Simulation summary

α-LiH2N (space group I-4), at 4 GPa
functional: MACE-MPA-0 (machine-learned potential)
atomic volume: 7.6 Å^3/atom
measured: LiH2N (I-4) at ambient pressure: volume = 8.15 Å³/atom (diffraction)

VCo2Si6 (space group P-3m1)
functional: GGA-PBEsol
atomic volume: 13.3 Å^3/atom

HoMn₄P₂ (space group P4₂/mnm)
functional: GGA-PBE
atomic volume: 12.9 Å^3/atom

face-centered cubic elemental barium
functional: revTPSS
atomic volume: 62.3 Å^3/atom
measured: Ba (Im-3m): volume = 63.44 Å³/atom (300 K, diffraction)

Pb₂SnSe₂Te (space group P3m1), pressure: 1.5 GPa
functional: GGA-PBE
atomic volume: 30.0 Å^3/atom

ordered W₀.₂₅Mo₀.₇₅N (space group P2/m)
functional: PET-OMat-S (machine-learned potential)
atomic volume: 10.1 Å^3/atom

WHf₂SiO₈ (space group P2)
functional: GGA-PBE
atomic volume: 10.9 Å^3/atom

AuBiCl₄ (space group Cmmm), pressure: 6 GPa
functional: r²SCAN+D3(BJ)
atomic volume: 25.1 Å^3/atom